La2GaYO6 (No. 148) was studied in DFT-PBE, where its density ρ equals 6.359 g/cm³, its average nearest-neighbor distance equals 2.123 Å, its a-axis length equals 5.883 Å, its unit-cell parameter c equals 13.91 Å and its average Y-site bond length (6 nearest neighbors) equals 2.238 Å.
M'-type LuTaO4 was studied in DFT-PBEsol, where its minimum Ta–neighbor distance d_min equals 1.876 Å.
Within DFT-PBE, Ni5Au7AgSb3 (No. 38) is found to have a N(E) within ~0.4 eV of EF of 0.645 states/eV per atom.
InP (No. 205) (using the InAs cell parameters) was studied in DFT-PBEsol (remark: without LO-TO splitting), where its ω_max(Γ) equals 280 cm^-1. Measurements on unstrained InP (zinc blende, F-43m) find a highest zone-centre phonon of 302 cm⁻¹ (confocal micro-Raman).
B6P (No. 166) (+0.5% uniaxial strain parallel to [0001]) was studied in DFT-HSE06, where its calculated Eg^dir equals 3.497 eV.
Within MACE-MPA-0 (machine-learned potential), rhombohedral GeSe is found to have a volume of 23.5 Å³/atom. In experiments on GeSe (Pnma), the volume is 22.91 Å³/atom (diffraction).
VWS4 (No. 187) was studied in PBE+D3(BJ), where its N(E) within ~0.2 eV of EF equals 0.304 states/eV per atom, its DOS spin polarization near EF equals -36.78 % and its largest single-site spin moment (m_max) equals 0.694 μ_B.
Within SevenNet-l3i5 (machine-learned potential), ordered Ge0.875Sn0.125 (No. 146) is found to have a volume of 23.2 Å³/atom.
Within rev-vdW-DF2, PbZnNCl (P3m1) is found to have a volume of 22.7 Å³/atom.
ordered Cd0.25Zn0.75O (No. 38) (using the MgZn3O4 cell parameters) was studied in WC, where its effective mass of electrons equals 0.12 mₑ.
Within DFT-PBEsol, pyrite-type CdSe2 is found to have an a-axis length of 6.612 Å, a density ρ of 6.211 g/cm³, an average nearest-neighbor distance of 2.518 Å, a distance from selenium to the closest atom in its first coordination shell of 2.380 Å and a maximum distance from Se to its first-shell neighbors of 2.380 Å. In the lab, CdSe2 (Pa-3) shows a = 6.615 Å.
Within PET-OMAD-S (machine-learned potential), BaSe3 (No. 113) (+0.75% equibiaxial strain in (001)) is found to have a volume of 27.4 Å³/atom. In experiments on unstrained BaSe3 (P-421m), the volume is 28.15 Å³/atom (diffraction).
H2Hg2SiO5 (No. 44) was studied in MACE-MPA-0 (machine-learned potential) (remark: doubtful: it relaxed to a cell whose proportions differ from the given one's by over 8%; without LO-TO splitting), where its ω_max(Γ) equals 3586 cm^-1.
ordered Ga0.125Al0.875P (No. 6) (+2% uniaxial strain parallel to [010]) was studied in LAK, where its effective mass of electrons equals 0.34 mₑ.
CrNbN2 (No. 166) was studied in DFT (LDA), where its net spin moment equals 0.44 μB per atom.
Within PET-OMat-S (machine-learned potential), M'-YTaO4 (No. 13) is found to have a volume of 12.6 Å³/atom. Experimentally, it has a volume of 12.21 Å³/atom (diffraction).
Within Stillinger-Weber (force field), a 2D slab of ordered W0.5Mo0.5Te2 (remark: without LO-TO splitting) is found to have an ω_max(Γ) of 315 cm^-1.
Within rev-vdW-DF2, PbGeO2 (No. 36) (remark: doubtful) is found to have a harmonic average of the effective mass of holes over crystal directions of 2.295 mₑ.
Within GW (G₀W₀@PBE), CdZnSeTe (No. 25) is found to have a calculated energy band gap of 1.07 eV.
Within DFT-PBEsol, BaAu2 (No. 191) (remark: doubtful) is found to have a N(E) within ~0.2 eV of EF of 0.320 states/eV per atom.
Within DFT-PBE, zinc-blende GaSb (No. 216) (+1.5% uniaxial strain parallel to [111]) is found to have a calculated Eg^dir of 0.183 eV. As measured, unstrained GaSb (sphalerite, F-43m) has a band gap of 0.72 eV (at Γ).
Cd3S2Se (No. 157) was studied in DFT (LDA) (remark: doubtful: it includes the strain energy of another functional's geometry), where its ΔEf equals -0.62 eV/atom.
Within rev-vdW-DF2, AuCuSn2 (No. 44) (remark: doubtful: it includes the strain energy of another functional's geometry) is found to have a ΔEf of 0.01 eV/atom.
Within PBEsol+SOC, a sheet of TiGePTe2 is found to have a N(E) within ~0.2 eV of EF of 0.470 states/eV per atom.